DFT results

orthorhombic Ti₃Mo₁₃ (#38); MACE-MPA-0 (machine-learned potential); average volume per atom 15.8 Å3/atom
rhombohedral Zr₂W₃Cr (#166); LDA; DOS near E_F (about ±0.2 eV) 0.532 states/eV per atom
orthorhombic W₂VSnS₈ (#44), -0.75% biaxial strain in the (010) plane; r2SCAN+D3(BJ); magnetization M 0.11 μB per atom
monoclinic Ga₅AlP₄As₂ (#8); r2SCAN; average volume per atom 21.1 Å3/atom
orthorhombic U₂TlSe₆ (#71), +3.6% biaxial strain in the (001) plane; LDA; DOS near E_F (about ±0.2 eV) 1.831 states/eV per atom; DOS spin polarization near E_F 92.70 %; largest local magnetic moment (spin contribution) 1.704 μB
tetragonal Cs₅AuO₂S (#123); r2SCAN; calculated direct gap E_g,dir 1.503 eV
rhombohedral MgVBr₆ (#148), +3% biaxial strain in the (0001) plane, other dimensions held; HSEsol; magnetization M 0.12 μB per atom
orthorhombic CoNiAgCu (#25), -0.5% uniaxial strain along [001]; MACE-MPA-0 (machine-learned potential); average volume per atom 13.1 Å3/atom
rhombohedral Mg₂YTaO₆ (#146); PBEsol; G_H 77.25 GPa; modulus of elasticity (Hill average) 197.1 GPa; C11 270.9 GPa; C12 117.7 GPa; C13 83.51 GPa
hexagonal tantalum monophosphide (#187); N12-SX; calculated bandgap energy 0.00 eV; vs experiment: TaP (I41md): band gap = 0 eV (metallic, no gap)
trigonal In₄Al₂N₃As₃ (#156); MACE-MPA-0 (machine-learned potential); average volume per atom 20.0 Å3/atom
monoclinic ordered In₀.₄Al₀.₂Ga₀.₄P₀.₈As₀.₂ (#8), +2.4% uniaxial strain along [100]; HSE06; largest In–ligand distance in the first coordination shell 2.636 angstrom; average lateral strain -0.552 %